DFT results

Q: What does r²SCAN give for Be1 Cd4 Mg1 Se2 Te4 (space group C2) (remark: without LO-TO splitting)?
A: The highest-frequency Γ mode without LO–TO splitting is 407 1/cm.

Task: estimate the r²SCAN result for V2B3 (space group Cmcm).
Answer: lowest Γ-point phonon frequency excluding acoustic modes (imaginary reported as negative) 192.8 1/cm

Q: What does OFR2 give for LiPd2Cu9 (space group P-3m1)?
A: The calculated band gap is 0.00 eV.

Q: What does MACE-MPA-0 (machine-learned potential) give for Ag1 Pd2 S3 (space group P-3m1)?
A: The bulk modulus K is 54 GPa.

Q: What does EAM (force field) give for Ag2 Cu1 Mo2 (space group I4mm) (remark: doubtful: it relaxed to a cell whose proportions differ from the given one's by over 8%; without LO-TO splitting)?
A: The highest-frequency Γ mode without LO–TO splitting is 204 1/cm.

Q: What does LDA give for Cs1 Ga1 H1 Sb1 (space group P3m1) (remark: without LO-TO splitting)?
A: The highest-frequency Γ mode without LO–TO splitting is 1621 1/cm.

Task: estimate the PBEsol result for Co1 In2 Pd2 (space group P3m1).
Answer: N(E) within ~0.2 eV of EF 0.853 states/eV per atom, degree of spin polarisation around EF -42.29 % and maximum spin magnetic moment on a single atom 1.173 μB

Task: estimate the r²SCAN result for Ca4GeP (space group P4/mmm).
Answer: phonon-limited basal-plane resistivity at 300 K 59.57 micro-ohm cm, phonon contribution to the c-axis resistivity at 300 K 46.57 micro-ohm cm, EPC constant λ 0.295 and electron mean free path at 300 K 5.870 nm

Task: estimate the BLYP result for Ir2 O6 Sr1 (space group P-31m) (applied [11-20]–[1-100] shear of +3.6%).
Answer: magnetization M 0.07 μB/atom

When UNI (P4/nmm) is measured, the volume is 24.43 Å³/atom (diffraction).
Q: What does HSE06+D3(BJ) give for UNI (space group P4/nmm)?
A: The average volume per atom is 22.8 Å³/atom.

Task: estimate the PBEsol result for Cu3Sb (space group P63/mmc).
Answer: N(E) within ~0.2 eV of EF 0.261 states/eV per atom

Q: What does LDA give for Al2 Nb1 Ta1 V2 (space group Imm2) (remark: doubtful: it includes the strain energy of another functional's geometry)?
A: The E_mix (ref. TaVAl and NbVAl, both Imma) is 2.613 meV atom⁻¹.

Task: estimate the HSE06 result for Au2 In1 Y1 (space group Fm-3m) (lattice parameters set to ZrAu2In values).
Answer: calculated band gap 0.00 eV

Task: estimate the r²SCAN result for Al4 As4 Hg1 S1 (space group R3m).
Answer: calculated band gap 1.63 eV

Q: What does PBEsol give for α-beryllium sulfate (remark: without LO-TO splitting)?
A: The highest-frequency Γ mode without LO–TO splitting is 1114 1/cm.

Task: estimate the r²SCAN result for Al6 Ga1 P7 (space group I-4m2).
Answer: ΔEf -0.71 eV/atom